Calculated properties

Within r²SCAN+rVV10, K3 Pu1 Se8 Y3 in R-3m is found to have a net spin moment of 0.00 μB per atom. Al1 Ce1 in Cmcm was studied in r2SCAN meta-GGA, where its net spin moment equals 0.55 μB per atom. When it is measured, the saturation moment per atom is 0.8 μB (in a saturating field, 2 K, magnetisation at 140 kOe). Within r²SCAN+rVV10, Ge1 K3 S8 U3 in R-3m is found to have a net spin moment of 0.47 μB per atom. Cs2 Pa1 Se4 U1 in P2/m was studied in r²SCAN+rVV10, where its net spin moment equals 0.00 μB per atom. B2 O6 Pt1 Yb2 in P-1 was studied in r2SCAN meta-GGA, where its net spin moment equals 0.18 μB per atom. Eu3 Lu2 O14 Sb3 in R-3m was studied in r2SCAN meta-GGA, where its net spin moment equals 0.90 μB per atom. V3CrPd12 in P4/mmm was studied in r2SCAN meta-GGA, where its net spin moment equals 0.00 μB per atom. Within r²SCAN+U, Fe1 O6 Pd3 in Cmmm is found to have a net spin moment of 0.00 μB per atom.